First-principles data

Sc$_2$SeTe$_2$, nanosheet / SCAN / ionization energy 5.7 eV
trinickel boride (R$\bar{3}$c, no. 167) / SevenNet-0 (machine-learned potential) / lowest ω$_{opt}$(Γ) (< 0 if imaginary) 64.83 cm^-1
indium aluminum tin phosphide (InAlSn$_4$P$_2$) (P$\bar{6}$m2, no. 187) / r²SCAN / cell volume per atom 24 Å3/atom
Hg$_2$SeTe (R3m, no. 160) / PET-MAD-S 1.6+D3(BJ) (machine-learned potential) / cell volume per atom 32 Å3/atom
A15 Nb$_3$Sb / GGA-PBE / theoretical E$_{gap}$ 0.0 eV [measured: band gap 0 eV (A15, a metal, no gap)]
Zr$_3$GeO$_8$ (I$\bar{4}$2m, no. 121), -1% uniaxial deformation along [100] / GGA-PBE / theoretical direct gap E$_g$,dir 4.182 eV
Si$_2$As$_2$O (Cmc2$_1$, no. 36) / SevenNet-l3i5 (machine-learned potential) / compression modulus 30 GPa
In2TeSe, sheet, -2% biaxial strain in its plane / GGA-PBE (remark: doubtful) / E$_{vac}$ − E$_{CBM}$ 4.1 eV
cubic perovskite GeTiO$_3$, under 3 GPa / MACE-MPA-0 (machine-learned potential) / G$_H$ 60.82 GPa / Hill-averaged Young's modulus 163.2 GPa / elastic stiffness coefficient c$_{11}$ 297.8 GPa / elastic stiffness coefficient c$_{12}$ 108.2 GPa / elastic stiffness coefficient c$_{44}$ 44.84 GPa
gamma-gallium selenide (R3m, no. 160), (0001) in-plane biaxial strain of +2% / PBE+D3 (remark: doubtful: the gap is so narrow that the bands may be inverted) / hole effective mass (harmonic mean over directions) 0.117 m_e [measured: GaSe (phase not stated): hole mass 0.5 m_e (density-of-states, approximate value, p-type, Hall constant)]
wurtzite gallium phosphide, (0001) in-plane biaxial strain of -1% / RPBE / hole effective mass (harmonic mean over directions) 0.254 m_e [measured: unstrained GaP (sphalerite, F-43m): hole mass 0.67 m_e]
AuAgMg2 (P4/mmm) / MACE-MPA-0 (machine-learned potential) / compression modulus 66 GPa
manganese phosphorus triselenide (C2/m, no. 12) / rev-vdW-DF2 / E$_f$ -0.2 eV per atom
C16 Zr2Ni (I4/mcm), +3% biaxial strain in the (100) plane / GGA-PBEsol / cell volume per atom 18 Å3/atom [measured: unstrained Zr2Ni (I4/mcm): volume 18.47 Å³/atom (diffraction)]
indium fluoride (Fm$\bar{3}$m, no. 225), lattice fixed to that of BiF$_3$ / WC / theoretical E$_{gap}$ 0.0 eV [measured: unstrained InF3 (R-3c): band gap 8.2 eV]
Ag3AsS3 (R3c) / GGA-PBEsol / cell volume per atom 20 Å3/atom [measured: volume 20.83 Å³/atom (35 K, diffraction)]
NbWCSi (R3m, no. 160), (0001) in-plane biaxial strain of +1.2% / GGA-PBEsol / cell volume per atom 14 Å3/atom
Sc-Cd compound ScCd$_3$ (Fm$\bar{3}$m, no. 225), under 3 GPa / r²SCAN / length of lattice vector a 6.853 Å / crystal density 7.888 g/cc / average nearest-neighbor distance ⟨d$_{NN}$⟩ 2.967 Å / mean Sc-site bond distance (CN = 8) 2.967 Å
Cr-Fe-Pt-Ni compound CrFePtNi (P4mm, no. 99), lattice fixed to that of MoFePtNi / GGA-PBEsol / magnetic moment 0.9 μ_B/atom
SiPBr (Ima2) / PET-OMAD-S+D3(BJ) (machine-learned potential) / cell volume per atom 24 Å3/atom
α-quartz silica / BKS (force field) / energy relative to the C2 phase -220.4 meV/atom
cadmium zinc sulfide (CdZnS$_2$) (P3m1, no. 156) / GGA-PBEsol (remark: without LO-TO splitting) / highest Γ-point phonon frequency 325 cm^-1
copper gallium tungsten oxide (CuGaW$_2$O$_8$) (C2/c, no. 15), (100) in-plane biaxial strain of -2% / GGA-PBEsol / cell volume per atom 10 Å3/atom
niobium diselenide, nanosheet / SCAN / vacuum work function 5.7 eV